Calculated properties

formula  symmetry  case  method  remark  result  lab value
Ta4Pd5Pt  Cmmm  -  LDA  doubtful: it includes the strain energy of another functional's geometry  formation energy -0.4 eV per atom  -
CsAuC₂  P4/mmm, #123  -  r²SCAN  -  formation energy 0.1 eV per atom  -
Hf₂ZrPt₃Ni₃Zn₃  Imm2, #44  -  r²SCAN  -  mean distance from Zr to its 8 nearest neighbours 2.717 Å  -
Pt₅Sn  P6̄2m, #189  -  HSE06  -  elastic constant C33 319.5 GPa; elastic constant C44 26.04 GPa; Poisson's ratio (Hill average) 0.416; longitudinal speed of sound in a polycrystal 3.933 km/s; transverse speed of sound in a polycrystal 1.495 km/s; elastic Debye temperature 200.9 K  -
Ga₄Te₃Se  P3m1, #156  -  M08-HX  -  calculated band gap 3.3 eV  -
ZrTa₂Rh₉  P3̄m1, #164  +2% uniaxial strain along [11-20]  HSE06  -  density of states within about 0.4 eV of the Fermi level 0.417 states/eV per atom; energy relative to the unstrained cell 7.086 meV/atom; uniaxial stress, positive in tension 7.716 GPa  -
Zr₃C  Immm, #71  -  r2SCAN+rVV10  -  density of states within about 0.2 eV of the Fermi level 0.827 states/eV per atom; mean Fermi velocity 2.966 10⁵ m/s  -
GaVO₄  I4̄, #82  at 4 GPa  GAM  -  volume 15 Å³ per atom  -
In₄S₄TeSe  Imm2, #44  -  HISS  -  calculated band gap 2.8 eV  -
Zr₆AuP₂  P6̄2m, #189  -  PBEsol  -  density of states within about 0.2 eV of the Fermi level 0.740 states/eV per atom; shear modulus (Hill average) 66.17 GPa; Young's modulus (Hill average) 171.7 GPa; elastic constant C11 227.2 GPa; elastic constant C12 102.8 GPa; elastic constant C13 102.9 GPa  -
La2LuAlO6  R-3  -  PBEsol  -  shear modulus (Hill average) 35.80 GPa; Young's modulus (Hill average) 100.2 GPa; elastic constant C11 278.3 GPa; elastic constant C12 133.9 GPa; elastic constant C13 99.54 GPa; elastic constant C33 267.6 GPa  -
L12 VRh₃  -  +0.75% uniaxial strain along [111]  MACE-MPA-0 (machine-learned potential)  -  volume 14 Å³ per atom  unstrained VRh3 (Pm-3m): volume = 13.55 Å³/atom (diffraction)
HfFe4Pd  F-43m  -  r²SCAN  -  lowest optical phonon at the zone centre (negative if imaginary) 120.5 cm⁻¹  -
Sc2ZnCdSn2  Amm2  -  r²SCAN  doubtful: the cell and its end members may not have kept one structure  energy of mixing from ScZnSn and ScCdSn in the P63/mmc structure 19.82 meV/atom  -
TiPdPtAu  I4̄m2, #119  -  EAM (force field)  without LO-TO splitting  highest zone-center phonon 233 cm⁻¹  -
BaCaO₄  Cmmm, #65  -  DD-RSH-CAM  -  calculated band gap 6.5 eV  -